Calculated properties

formula & symmetry & experiment & functional & remark & result \\
\hline
tetragonal Na$_5$Al$_3$F$_{14}$ & P4/mnc & volume 11.63 Å³/atom (diffraction) & MACE-MPA-0 (a learned potential that was trained on PBE), at its own relaxed structure and not DFT's & - & cell volume per atom 12.3 A^3/atom \\
BiCu3S3 & P212121 & BiCu3S3 (P212121): highest zone-centre phonon 331 cm⁻¹ (film, Raman) & revPBE+D3 & it relaxed far from the starting structure; without LO-TO splitting & highest Γ-point phonon frequency 379 cm-1 \\
triclinic LiSrAl$_3$N$_4$ & P-1 & - & r²SCANh & - & cell volume per atom 11.4 A^3/atom \\
erlichmanite (OsS$_2$) & - & a = 5.61 Å (pyrite) & PBE0 & - & cell parameter a 5.606 Å \\
Na3MoO4Cl & P4/nmm & a = 7.494, c = 5.341 Å (296 K, diffraction) & RPBE & - & cell parameter a 7.761 Å; c lattice constant 5.526 Å \\
Ta$_2$AlC MAX phase & - & - & rev-vdW-DF2 & - & second-order elastic constant C$_{33}$ 332 GPa; second-order elastic constant C$_{44}$ 155 GPa; second-order elastic constant C$_{66}$ 113 GPa \\
Ba4B11O20F & Cmc21 & volume 12.04 Å³/atom (296 K, diffraction) & MS2 & - & cell volume per atom 12.1 A^3/atom \\
B2 ScRh & Pm-3m & a = 3.206 Å (CsCl type) & r²SCAN & - & cell parameter a 3.210 Å \\
cubic Laves phase YIr$_2$ & - & volume 17.58 Å³/atom (diffraction) & rVV10 & - & cell volume per atom 18.7 A^3/atom \\
rutile FeF$_2$ & - & C11 121.1 GPa (298 K), C12 98.72 GPa (1.5 K), C13 88.81 GPa (298 K) & revTPSS & - & polycrystalline shear modulus G 31.2 GPa; polycrystalline elastic modulus E 84.8 GPa; Poisson's ratio of a randomly oriented polycrystal 0.360; second-order elastic constant C$_{11}$ 114 GPa; second-order elastic constant C$_{12}$ 89.3 GPa; second-order elastic constant C$_{13}$ 88.5 GPa \\
cubic Be$_2$C & Fm-3m & - & HSE06 & - & calculated bandgap 1.92 eV \\
orthorhombic ThSi & Pnma & formation enthalpy -126 kJ/mol (298 K) & PET-OMATPES (a learned potential that was trained on r²SCAN), at its own relaxed structure and not DFT's & - & enthalpy of formation -0.73 eV atom⁻¹ \\
hexagonal La$_2$O$_3$ & P-3m1 & a = 3.937, c = 6.13 Å (hexagonal) & PBE+D3 & - & cell parameter a 3.922 Å; c lattice constant 6.101 Å \\
triclinic BaPd(IO$_3$)$_4$ & P1 & band gap 1.97 eV (UV-vis diffuse reflectance) & PBEsol & - & calculated min. direct gap 2.02 eV \\
rock-salt PbTe & Fm-3m & zone-centre TO phonon 31 cm⁻¹ (NaCl structure) & PBE+D3 & - & zone-center TO phonon frequency 46.7 cm-1 \\
Re2C & P63/mmc & bulk modulus 405 GPa (powder XRD under compression) & vdW-DF-cx & - & K$_0$ 424 GPa \\